Calculated properties

[r2SCAN+rVV10] Ca2DyRuO6 [C2/m] (remark: 4f moments left out): maximum on-site magnetic moment = 1.60 μ_B, magnetisation μ0M = 0.00 T, energy of the lowest non-ferromagnetic order relative to the ferromagnetic state = -32 meV per magnetic atom
[r2SCAN+U] zircon-type neodymium chromate(V) (remark: 4f moments left out): maximum on-site magnetic moment = 0.75 μ_B, magnetisation μ0M = 0.00 T, energy of the lowest non-ferromagnetic order relative to the ferromagnetic state = -10 meV per magnetic atom; vs measured: ordered moment 0.66 μB (for Cr, at 2 K, by neutron diffraction, on a powder)
[r2SCAN+U] CaMnSi2O6 [C2/c]: maximum on-site magnetic moment = 4.22 μ_B, magnetisation μ0M = 0.00 T, energy of the lowest non-ferromagnetic order relative to the ferromagnetic state = -9 meV per magnetic atom
[r2SCAN+rVV10] HoVO3 [Pnma] (remark: 4f moments left out): maximum on-site magnetic moment = 1.49 μ_B; vs measured: ordered moment 6.9 μB (single crystal, for Ho, 6 K, single-crystal neutron diffraction)
[r²SCAN] CrNi6Ga [P4/mmm]: maximum on-site magnetic moment = 2.31 μ_B, magnetisation μ0M = 0.18 T, magnitude of the spin polarization at the Fermi level = 79 %, energy of the lowest non-ferromagnetic order relative to the ferromagnetic state = 10 meV per magnetic atom
[r²SCAN] Nb2Mn3Co [P63/mmc]: maximum on-site magnetic moment = 2.76 μ_B, magnetisation μ0M = 0.00 T, magnitude of the spin polarization at the Fermi level = 0.00 %, energy of the lowest non-ferromagnetic order relative to the ferromagnetic state = -52 meV per magnetic atom
[r²SCAN] TbFe6Ga6 [Immm] (remark: 4f moments left out): maximum on-site magnetic moment = 2.46 μ_B, magnetisation μ0M = 0.83 T, magnitude of the spin polarization at the Fermi level = 45 %, energy of the lowest non-ferromagnetic order relative to the ferromagnetic state = 8 meV per magnetic atom
[r²SCAN] Y3Al [Pm-3m]: maximum on-site magnetic moment = 0.32 μ_B, magnetisation μ0M = 0.15 T, magnitude of the spin polarization at the Fermi level = 35 %, energy of the lowest non-ferromagnetic order relative to the ferromagnetic state = 5 meV per magnetic atom
[r²SCAN] FeCo2Ge3 [Pmma]: maximum on-site magnetic moment = 2.21 μ_B, magnetisation μ0M = 0.00 T, magnitude of the spin polarization at the Fermi level = 0.00 %, energy of the lowest non-ferromagnetic order relative to the ferromagnetic state = -42 meV per magnetic atom
[r2SCAN+U] TiV2O4 [Fd-3m]: maximum on-site magnetic moment = 2.13 μ_B, magnetisation μ0M = 0.00 T, energy of the lowest non-ferromagnetic order relative to the ferromagnetic state = -210 meV per magnetic atom
[r²SCAN] V2RuPt [Cmmm]: maximum on-site magnetic moment = 0.88 μ_B, magnetisation μ0M = 0.00 T, magnitude of the spin polarization at the Fermi level = 0.00 %
[HSEsol] VBe8Sn3Si4P16 [I-4]: maximum on-site magnetic moment = 1.13 μ_B, magnetisation μ0M = 0.00 T, energy of the lowest non-ferromagnetic order relative to the ferromagnetic state = -10 meV per magnetic atom